Computed values

| Crystal | Symmetry | System | Functional | Remark | Result | measured |
|---|---|---|---|---|---|---|
| In₅AlN₆ | No. 157 | - | DFT-HSE06 | - | computed min. direct gap 1.326 eV | - |
| CaVZnF₆ | No. 149 | - | AM05 | - | computed bandgap energy 0.48 eV | - |
| Ba₄Zr₃PbO₁₂ | No. 229 | under uniaxial strain of -0.8% in the [111] direction | r2SCANh | - | mean atomic volume 14.9 Å3/atom | - |
| In4NSb3 | Amm2 | - | DFT-r2SCAN | - | N(E) within ~0.2 eV of E_F 0.275 states/eV per atom | - |
| Mo₂NiGa | No. 216 | same cell size and shape as Fe₂NiGa | r2SCAN-L | - | magnetization M 0.11 μB per atom | - |
| Co₂Pt₂IrAl | No. 99 | - | DFT-HSE06 | - | magnetization M 0.79 μB per atom | - |
| CuSiSbS | No. 160 | - | DFT-PBEsol | - | mean atomic volume 21.3 Å3/atom | - |
| copper zinc silicon sulfide | No. 31 | - | DSH | - | computed min. direct gap 3.275 eV | smallest direct gap = 3.32 eV (wurtz-stannite, 300 K) |
| Ga₄AlP₃Sb₂ | No. 160 | same cell size and shape as Ga₄AlAs₃Sb₂ | PET-MAD-S 1.6 (machine-learned potential) | without LO-TO splitting | highest-frequency Γ mode without LO–TO splitting 424 1/cm | - |
| SnBi₂Se₂Te₂ | No. 160 | +1.6% isotropic strain within the (0001) plane | GFN1-xTB (tight binding) | without LO-TO splitting | highest-frequency Γ mode without LO–TO splitting 197 1/cm | - |
| Na₃H₃I₂ClBr₃ | No. 8 | - | DFT-PBEsol | - | mean bond length at the Na site for 4-fold coordination 3.012 Å | - |
| YAgGa₂Al | No. 22 | - | DFT-HSE06 | - | computed bandgap energy 0.00 eV | - |
| CdS | P63mc | at 10 GPa | DFT-PBEsol | doubtful | relative permittivity ε_r (electronic contribution, averaged over directions) 6.296; long-wavelength index of refraction (isotropic average) 2.509 | CdS (greenockite, P63mc) at ambient pressure: refractive index = 2.506 (at 589 nm); CdS (wurtzite, P63mc) at ambient pressure: electronic permittivity = 5.31 |
| silicon phosphide | No. 166 | -1% isotropic strain within the (0001) plane | sX-LDA | - | computed bandgap energy 0.70 eV | unstrained SiP (Cmc21): band gap = 1.71 eV |
| NaCu₃Se₂ | No. 164 | - | DFT (LDA) | doubtful: it relaxed to a cell whose proportions differ from the given one's by over 8% | harmonic mean of the directional hole effective masses 0.513 m_0 | - |
| zinc-blende CdSe | F-43m | +3% uniaxial strain along [110] | bond-order (force field) | without LO-TO splitting | highest-frequency Γ mode without LO–TO splitting 225 1/cm | unstrained CdSe (zincblende, F-43m): zone-centre TO phonon = 169 cm⁻¹ (300 K) |
| Cs₂Li₂SSe | No. 99 | - | WC | - | formation enthalpy -1.37 eV/atom | - |
| HfNbMo₃ | No. 160 | - | rev-vdW-DF2 | - | N(E) within ~0.2 eV of E_F 0.656 states/eV per atom | - |
| Hf₂MoAg | No. 225 | - | SCAN | - | mean atomic volume 18.3 Å3/atom | - |
| CdSiN₂ | No. 122 | +1.2% isotropic strain within the (001) plane | DFT-PBEsol | without LO-TO splitting | highest-frequency Γ mode without LO–TO splitting 890 1/cm | - |
| PtAgCu | No. 107 | - | DFT-PBEsol | - | mean atomic volume 14.3 Å3/atom | - |
| GaAl₃P₃Sb | No. 8 | under 2 GPa pressure | DFT (LDA) | - | mean atomic volume 21.3 Å3/atom | - |
| magnesium sulphide | No. 136 | +2% isotropic strain within the (110) plane | DFT-PBEsol | without LO-TO splitting | highest-frequency Γ mode without LO–TO splitting 355 1/cm | unstrained MgS (Fm-3m): highest zone-centre phonon = 240 cm⁻¹ (infrared spectroscopy) |
| MgHg₃S₂Se₂ | No. 160 | - | MACE-MPA-0 (machine-learned potential) | - | formation enthalpy -0.46 eV/atom | - |